ZrIrB4 (Cmmm, no. 65) was studied in r2SCAN meta-GGA, where its net magnetic moment equals 0.0 μB per atom.
olivine-type LiInSiO4 was studied in r2SCAN+rVV10, where its volume equals 11 Å³ per atom. As measured, it has a volume of 11.02 Å³/atom (293 K, diffraction).
LiTa2S4 (P-3m1) was studied in r2SCAN+rVV10, where its exfoliation energy equals 26.1 meV/Å² and its exfoliation energy without the dispersion term equals 5.4 meV/Å².
EuPdCu4 (P-6m2) was studied in r2SCAN meta-GGA, where its largest atomic moment equals 6.72 μB, its magnetisation equals 0.86 T, its size of the spin polarisation at Fermi level equals 50 % and its lead of parallel spins over the best other order equals 10 meV per magnetic atom.
Within r2SCAN+rVV10, a (0 0 1) slab of I-Cu2WS4 is found to have a semilocal ionisation energy of 5.81 eV and a semilocal electron affinity of 4.26 eV.
pyrochlore Y2Ge2O7 was studied in r2SCAN meta-GGA, where its binding energy of a hydrogen-like donor equals 21.44 meV, its orbital radius of a hydrogen-like donor equals 20.0 Å and its static permittivity that screens a point charge equals 16.7.
Within DFT (PBE), LaIr2Al2 (P4/nmm, no. 129) is found to have a formation energy of -0.9 eV per atom.
Within r2SCAN meta-GGA, Rh3Zn2Ge (Cmcm, no. 63) is found to have a net magnetic moment of 0.0 μB per atom.